Simulation summary

- orthorhombic SnGe2Si [Pmm2]: hybrid DFT (HSE06) average volume per atom 25 Å^3/atom
- monoclinic Bi2S3 (bismuth trisulfide) [C2/c]: r2SCAN+D3(BJ) average volume per atom 27 Å^3/atom [measured: Bi2S3 (Pnma): volume 25.11 Å³/atom (diffraction)]
- rhombohedral NaLuS2 (sodium lutetium sulfide) [R-3m]: DFT (r2SCAN) average volume per atom 22 Å^3/atom [measured: volume 21.69 Å³/atom (300 K, diffraction)]
- tetragonal SrCu3O4 [P4/mmm]: hybrid DFT (HSE06) (remark: doubtful) average volume per atom 14 Å^3/atom
- orthorhombic BAl4As4Sb [Imm2]: DFT (r2SCAN) average volume per atom 22 Å^3/atom
- tetragonal Ta3Nb4 [I4/mmm], (110) in-plane biaxial strain of +0.75%: DFT (r2SCAN) average volume per atom 18 Å^3/atom
- cubic TaMn4Ru [F-43m], (111) in-plane biaxial strain of +1%: DFT (r2SCAN) average volume per atom 12 Å^3/atom
- Ti3NbW2Al2 [I4mm]: rMS-RPBEl average volume per atom 16 Å^3/atom